Calculated properties

When a phosphorus atom occupying a sulfur lattice site (PS) in WNbS2Te2 (P-6m2) (P doping level: 12.5%) is calculated with r2SCAN+rVV10 (remark: doubtful: the cells may differ in a second way, such as a distortion that only some of them made, so their differences needn't come from the stated change), the density of electronic states g(E) within roughly 0.4 eV on either side of the Fermi level is 0.523 states/eV per atom.
We ran PW91 on W3Ge2Si4 (C2/m) (remark: doubtful: it includes the strain energy of another functional's geometry) and found that its E_f is -0.12 eV/atom.
We ran GGA-PBEsol on the (100) surface of FeCoTe2 (Imm2) (7.9 Å film) and found that its net magnetization is 0.42 μB per atom.
When a (11-20)-oriented Zn4HgSe3Te2 surface (R3m) (4.2 Å thick) is calculated with GGA-PBEsol, the surface formation energy is 0.21 J/m2.
We ran GGA-PBEsol on GeNi2O4 (Fd-3m) and found that its net magnetization is 0.57 μB per atom.
We ran PBE+D3(BJ) on Bi substituting for S (next to 3 Mo) in MoHfS4 (P-6m2) (25% Bi) and found that its lattice parameter a is 3.398 Å, its c is 12.49 Å, its mean distance between the dopant and its 3 nearest neighbours is 2.986 Å and its volume change per atom is 8.514 %.
When AlGaPAs (I212121) is calculated with PET-MAD-S 1.6+D3(BJ) (machine-learned potential), the energy relative to the composition-weighted average of Al2PAs and Ga2PAs in their P-4m2 forms is 1.633 meV atom⁻¹.
We ran GGA-PBEsol on Co substituting for Ni (next to 2 Ag and 10 Ni) in Ni7Ag (Fm-3m) (14.3% Co) and found that its lattice parameter a is 7.097 Å, its mean distance between the dopant and its 12 nearest neighbours is 2.509 Å and its volume change per atom is 0.060 %.
When B1 HfC is calculated with r²SCAN (remark: doubtful: it includes the strain energy of another functional's geometry), the E_f is -1.14 eV/atom. Experimentally, it has a formation enthalpy of -230.3 kJ/mol (B1, 298 K).
When a sheet of InSb3SeTe5 (Pm) (2 layers) is calculated with PBE+D3(BJ), the energy of cleavage is 0.46 J/m2.
We ran GGA-PBE on a (11-20)-oriented Ta2HfO6 surface (P-3m1) (5.4 Å thick) (remark: doubtful: it includes the strain energy of another functional's geometry) and found that its surface formation energy is 1.28 J/m2.
We ran MACE-MPA-0 (machine-learned potential) on BiMn2SbSe4I2 (Cm) and found that its V/N is 28.3 Å³/atom.
When HfGeO4 (P2/c) is calculated with WC (remark: doubtful), the hole effective mass mh* harmonically averaged over directions is 2.656 m_0.
We ran GLLB-SC on a (11-20)-oriented HfSiC2 surface (P3m1) (6.7 Å thick) and found that its calculated bandgap energy is 2.52 eV.
When a neutral oxygen vacancy (VO) (site 1 of 4) in TlCu2LaBa2O7 (Pmm2) (supercell of 26 atoms) is calculated with GGA-PBEsol, the largest atomic shift in the host crystal is 0.107 Å.
We ran GLLB-SC on beta-Si3N4 and found that its calculated minimum direct energy gap is 7.276 eV. As measured, Si3N4 (Fd-3m) has a band gap of 4.85 eV (powder, soft X-ray emission and absorption).